Simulation summary

| compound | space group | theory | mean atomic volume [A^3/atom] | expt. |
|---|---|---|---|---|
| ScZr5Zn4 | P4/mmm | DFT-PBEsol | 18.9 | - |
| delafossite LaCuO₂ | R3̄m | MACE-MPA-0 (machine-learned potential) | 18.4 | volume 18.10 Å³/atom (diffraction) |
| RhZn₂Ga | P6₃/mmc | PET-MAD-S 1.6 (machine-learned potential) | 15.1 | - |
| Sn₃Si₂ | Imm2 | DFT-r2SCAN | 28.6 | - |
| Ga₅P₄Sb | Cm | DFT-HSE06 | 21.9 | - |
| indium sulfide | Imm2 | DFT-r2SCAN | 26.8 | In2S3 (R-3c): volume 21.83 Å³/atom (diffraction) |
| sodium nickel oxide | Pmmn | r2SCAN+rVV10 | 9.6 | NaNiO2 (C2/m): volume 9.98 Å³/atom (diffraction) |
| nickel disulfide | P2₁/c | rVV10 | 17.3 | NiS2 (Pa-3): volume 15.24 Å³/atom (135 K, diffraction) |
| LiBa₂AgP₂ | P6̄m2 | DFT-PBEsol | 24.8 | - |
| Ba₂ZrTaO₆ | Fm3̄m | DFT-HSE06 | 14.2 | - |
| Pt₂ZnGe | P2₁/m | DFT-PBEsol | 16.1 | - |
| Mg2Au3Bi | P4/mmm | DFT-PBEsol | 19.3 | - |